r2SCAN predicts that AlBAs2 (space group R3m) (-3% uniaxial strain along [1-100]) has a calculated bandgap energy of 0.36 eV. r2SCAN gives WCuAl (space group Imma) (on the lattice of TaCuAl) a calculated bandgap energy of 0.00 eV. PBE0 predicts that GaAl6BN8 (space group F-43m) (at 6 GPa) has a calculated bandgap energy of 5.22 eV. SCAN0 predicts that tetragonal Ga$_{3}$CuAs$_{2}$Se$_{2}$ (space group No. 115) has a calculated bandgap energy of 1.87 eV. PBEsol gives TiNiSi4 (space group P4/mmm) (-1.6% biaxial strain in the (100) plane) a calculated bandgap energy of 0.00 eV. LDA predicts that monoclinic Ca$_{6}$Se$_{3}$O$_{2}$ (space group No. 12) has a calculated bandgap energy of 0.00 eV. WC gives tetragonal YMgNO (space group No. 123) a calculated bandgap energy of 1.00 eV. DD-PBE0 gives orthorhombic InTaO$_{4}$ (indium tantalum oxide) (space group No. 30) a calculated bandgap energy of 5.50 eV. DSH predicts that monoclinic BaPbO$_{3}$ (barium lead oxide) (space group No. 12) has a calculated bandgap energy of 3.13 eV. LDA predicts that rhombohedral ZnIn$_{2}$HfO$_{6}$ (zinc indium hafnium oxide) (space group No. 146) has a calculated bandgap energy of 2.06 eV. HSE06 predicts that trigonal PdIr$_{2}$Si$_{2}$ (palladium iridium silicide) (space group No. 164) has a calculated bandgap energy of 0.00 eV. r2SCAN gives tetragonal Sc$_{5}$Y$_{3}$N$_{8}$ (scandium yttrium nitride) (space group No. 99) a calculated bandgap energy of 0.43 eV. HSE06 predicts that rhombohedral Zn$_{3}$HgSeTe$_{3}$ (space group No. 160) (at a pressure of 2 GPa) has a calculated bandgap energy of 0.77 eV. HSE06 gives Tl2MgSiTe4 (space group I-42m) a calculated bandgap energy of 1.15 eV. HSE06 predicts that tetragonal Mn$_{2}$GaSi (manganese gallium silicide) (space group No. 123) (fixed Mn$_{2}$AlSi cell) has a calculated bandgap energy of 0.00 eV. HSE06 gives ZnSe (zinc selenide) ((110) biaxial strain, ε = +1%) a calculated bandgap energy of 2.31 eV. In experiments on unstrained ZnSe (zincblende, F-43m), the band gap is 2.7 eV (298 K). DD-r2SCANH gives orthorhombic La$_{2}$S$_{2}$Te (space group No. 71) a calculated bandgap energy of 3.29 eV. GW (G0W0@r2SCAN) gives monoclinic In$_{2}$GaAl$_{2}$N$_{5}$ (indium gallium aluminum nitride) (space group No. 8) a calculated bandgap energy of 2.38 eV. WC predicts that hexagonal MoAs (molybdenum arsenide) (space group No. 187) has a calculated bandgap energy of 0.00 eV. HSE06 gives GaAl2N3 (space group I4/mmm) (-1.6% biaxial strain in the (001) plane) a calculated bandgap energy of 4.02 eV. When GaAl2N3 (alloy, P63mc) is measured, the band gap is 4.87 eV (film, optical transmittance and reflectance). r2SCAN gives trigonal CoSrO$_{6}$Cl (space group No. 149) a calculated bandgap energy of 1.73 eV. r2SCAN+SOC predicts that cubic Ba$_{3}$SrO$_{4}$ (barium strontium oxide) (space group No. 221) has a calculated bandgap energy of 2.41 eV. r2SCAN predicts that orthorhombic MgZn$_{2}$Se$_{3}$ (magnesium zinc selenide) (space group No. 31) has a calculated bandgap energy of 2.21 eV. HSE06 gives orthorhombic PbO (lead oxide) (space group No. 62) a calculated bandgap energy of 2.54 eV. In the lab, PbO (phase not stated) shows a band gap of 2.8 eV.